DFT results

Formula, Symmetry, Case, Method, Average volume per atom [Å^3/atom], measured
In2 Ni1 Pd1 Ti2 Zn2, P-4m2, -, AM05, 15.4, -
δ-AuSn, P63/mmc, +1% uniaxial strain along [0001], PET-MAD-S 1.6 (machine-learned potential), 23.1, unstrained AuSn (P63/mmc): volume = 22.35 Å³/atom (diffraction)
Au1 Zn1, P213, -, DFT-HSE06, 16.1, Au1 Zn1 (Pm-3m): volume = 15.48 Å³/atom (diffraction)
Ni2 P2 Sm1, Fmmm, (001) in-plane biaxial strain of +3%, DFT-PBEsol, 14.6, -
Mg3 O4 Zn1, R-3m, +0.8% [1-100] uniaxial strain, DFT-r2SCAN, 9.4, -
Al10 Nb1 Ta1, P312, -, LDA+SOC, 15.7, -
Ba1 S2 Se4 Sr5, C2/m, -, r²SCAN+D3(BJ)+SOC, 30.2, -
B4 In1 P5, Imm2, -, SevenNet-0 (machine-learned potential), 13.8, -
chalcopyrite zinc tin phosphide, -, -, DFT-PBEsol, 22.3, -
Al2 Co1 Cu1 Ni1, P3m1, -, r²SCAN-L, 13.1, -
Al1 B2 Ga1 N4, R3m, (0001) in-plane biaxial strain of -1%, DFT-PBEsol, 8.2, -
Cs4 Sb2 Zn1, R-3m, -, B1WC, 51.1, -
Cd3 Hg1 Te4, R3m, pressure: 2 GPa, DFT (LDA), 32.3, -
Cd5SeTe4, R3m, -, PET-OMat-S (machine-learned potential), 35.0, -
Al2 Ga1 In2 N5, R3m, -, r²SCAN+D3(BJ)-ATM, 12.5, -
Au2 Cu1, C2/m, -, DFT-PBEsol, 15.3, -